Computed values

Formula	Symmetry	Theory	Result	experimental value
La2MgO6Ti	P21/c	r2SCAN+rVV10	V/N 12.1 A^3/atom	volume 12.10 Å³/atom (diffraction)
theta-Fe4Al13	C2/m	PBEsol	V/N 14.0 A^3/atom	-
LaO4P	P21/c	SCAN	theoretical band gap 5.49 eV	band gap 8.7 eV
tolbachite (Cl2Cu)	C2/m	optB86b-vdW	theoretical minimum direct band gap 0.52 eV	-